Simulation summary

Within LDA, AlNbNi6 in No. 187 is found to have a heat of formation of -0.38 eV/atom.
Within r2SCAN, C2TiV2 in No. 166 (remark: without LO-TO splitting) is found to have a highest phonon wavenumber at q = 0 (without LO–TO splitting) of 675 cm⁻¹.
Cu3MoZn2 in No. 123 was studied in r2SCAN, where its volume equals 12.8 Å3/atom.
Al2N6Sc3Y in No. 10 was studied in r2SCAN, where its minimum optical phonon frequency ω_min at the Γ point (imaginary modes negative) equals -85.78 cm⁻¹.
Within rSCAN, Mn2CoGe in F-43m (-3% biaxial strain in the (001) plane) (remark: doubtful: the run may have ended in a false, metastable or unconverged electronic or spin state) is found to have a magnetic moment per atom of 2.20 μB per atom. As measured, unstrained Mn2CoGe (F-43m) has a saturation moment per atom of 0.7475 μB (polycrystal, 5 K, SQUID).
PbSe4Sr4Te in No. 87 was studied in r2SCAN+rVV10, where its volume equals 31.4 Å3/atom.
γ-tungsten trioxide (uniaxial [010] strain of +1%) was studied in HSE06 (remark: doubtful: the cells may differ in a second way, such as a distortion that only some of them made, so their differences needn't come from the stated change), where its minimum optical phonon frequency ω_min at the Γ point (imaginary modes negative) equals 27.29 cm⁻¹.
Ga5NP3As in Imm2 was studied in PET-OMAD-S (machine-learned potential), where its shear modulus (VRH average) equals 48.70 GPa, its modulus of elasticity (Hill average) equals 123.2 GPa, its ν_VRH equals 0.265, its theoretical Vickers hardness (H_v, empirical model) equals 7.353 GPa, its speed of sound (longitudinal, polycrystalline) equals 5.656 km s⁻¹ and its aggregate shear-wave velocity V_S equals 3.198 km s⁻¹.